Simulation summary

compound & space group & case & theory & remark & result & measured \\
\hline
Au1 Ca1 Sb1 & P6_3mc & - & LDA & without LO-TO splitting & highest phonon wavenumber at q = 0 (without LO–TO splitting) 224 cm-1 & - \\
Ga2 Mg3 O6 & R3m & -2.4% biaxial strain parallel to (0001) & r2SCANh & - & theoretical minimum direct band gap 4.519 eV & - \\
Au1 Ca1 Ga1 In1 & C2/m & 4.5 GPa & HSE12 & - & density of states within about 0.2 eV of the Fermi energy 0.219 states/eV per atom & - \\
Cu3 Ir1 & Pmmm & - & HSE06 & - & transverse sound velocity vt of the polycrystalline aggregate 1.962 km/s; Debye temperature from elastic wave velocities 282.5 K & - \\
ordered AgBr0.75Cl0.25 & Amm2 & - & PBEsol & - & cell volume per atom 29.4 Å^3/atom & - \\
Cu2 Y1 Zn3 & Cmmm & - & PBEsol & - & cell volume per atom 15.4 Å^3/atom & - \\
FeIr2Rh2 & Cm & - & LDA & not the ground state & magnetic moment 0.52 Bohr magnetons per atom & - \\
Ti5Rh4Al & P4/mmm & - & r²SCAN & - & cell volume per atom 15.0 Å^3/atom & - \\
NaCaLaBr6 & P3 & -0.75% biaxial strain in the (11-20) plane & r2SCAN+SOC & - & cell volume per atom 28.1 Å^3/atom & - \\
Sc3Ni2Zn & P4/mmm & +1.2% biaxial strain in the (100) plane & PBEsol & without LO-TO splitting & highest phonon wavenumber at q = 0 (without LO–TO splitting) 265 cm-1 & - \\
Li1 Na1 Te1 & F-43m & - & r²SCAN & - & cell volume per atom 27.8 Å^3/atom & Li1 Na1 Te1 (Pnma): volume 25.07 Å³/atom (diffraction) \\
Cs1 H1 I1 Rb3 Te1 & Imm2 & - & PET-MAD-S 1.6+D3(BJ) (machine-learned potential) & - & bulk modulus 13 GPa & - \\
Hf1 P2 Sc1 Ti2 & P4mm & - & PBEsol & - & density of states within about 0.4 eV of the Fermi energy 0.587 states/eV per atom; highest zone-center phonon frequency of the computed cell 387.1 cm-1; mixing energy relative to ScTiP and HfTiP in the P4/nmm structure -4.977 meV atom⁻¹ & - \\
Au1 Ba2 Ca1 & Amm2 & - & PBEsol & without LO-TO splitting & highest phonon wavenumber at q = 0 (without LO–TO splitting) 145 cm-1 & - \\
Rb3KO2 & P-4m2 & - & LDA & - & directionally averaged hole effective mass (harmonic mean) 2.710 mₑ & - \\
MgCd3Se4 & P-43m & - & HSE06 & - & theoretical band gap Eg 2.00 eV & - \\
As2 Cs1 K2 Rb3 & P3m1 & - & HSE06 & - & theoretical band gap Eg 0.53 eV & - \\
C3 N1 Ti4 V4 & I4mm & - & MACE-MPA-0 (machine-learned potential) & - & bulk modulus 233 GPa & - \\
C1 Ge3 Pb2 & Cm & using the Sn2Ge3C cell parameters & r²SCAN & without LO-TO splitting & highest phonon wavenumber at q = 0 (without LO–TO splitting) 658 cm-1 & - \\
Cs4 Li4 Po1 Te3 & I4mm & - & r²SCAN & - & frequency of the lowest Γ-point optical mode (negative values denote imaginary frequencies) 45.72 cm-1 & - \\
aluminium diboride & P6/mmm & under uniaxial strain of +2.4% in the [11-20] direction & HSE06 & doubtful; without LO-TO splitting & highest phonon wavenumber at q = 0 (without LO–TO splitting) 1012 cm-1 & unstrained AlB2 (hexagonal AlB2-type, P6/mmm): highest zone-centre phonon 980 cm⁻¹ (Raman scattering) \\
Bi1 In1 Te2 & R3m & - & PBEsol & - & cell volume per atom 33.1 Å^3/atom & - \\
sodium hexafluorotantalate & P4_2/mcm & - & r²SCAN & - & total (electronic + ionic) dielectric constant 11.2 & - \\
Ag1 Au1 Hf1 & I4mm & - & BEEF-vdW & - & in-plane ρλ product 21.35 10⁻¹⁶ Ω m²; bulk resistivity × MFP, c direction 39.59 10⁻¹⁶ Ω m² & - \\